Calculated properties

| formula | space group | system | method | calculated E_gap [eV] | measured |
|---|---|---|---|---|---|
| tetragonal AsOBr | P4/nmm, No. 129 | - | rev-vdW-DF2 | 1.40 | - |
| CrRh2Sn | I4/mmm | - | rev-vdW-DF2 | 0.00 | - |
| monoclinic AlIn4As3Sb2 | Cm, No. 8 | - | GAM | 0.00 | - |
| RbKCa2Sb2 | P4mm | - | DD-r2SCANH+SOC | 2.72 | - |
| LN-type TiZnO3 | - | +1.6% uniaxial strain along [1-100] | PBEsol | 2.86 | unstrained TiZnO3 (R-3): band gap = 3.1 eV |
| triclinic AlCuCOCl4 | P-1, No. 2 | +0.5% uniaxial strain along [100] | rVV10 | 3.52 | - |
| CdAlF6 | R-3m | on the lattice of CdTlF6 | PBEsol | 0.00 | - |
| Li2CdSiSe3Te | Cm | - | HSE06 | 2.33 | - |
| monoclinic GaIn2Cd3P3Se3 | Cm, No. 8 | +1.6% biaxial strain in the (010) plane, other dimensions held | DD-r2SCANH | 1.39 | - |
| rhombohedral HfPbO3 | R3m, No. 160 | - | EV93 | 3.51 | HfPbO3 (perovskite, Pbam): band gap = 3.4 eV (optical measurement) |
| cubic InCa3O | Pm-3m, No. 221 | - | BEEF-vdW | 0.00 | - |
| Rb2CaZnF6 | Fm-3m | - | PBEsol0 | 8.54 | - |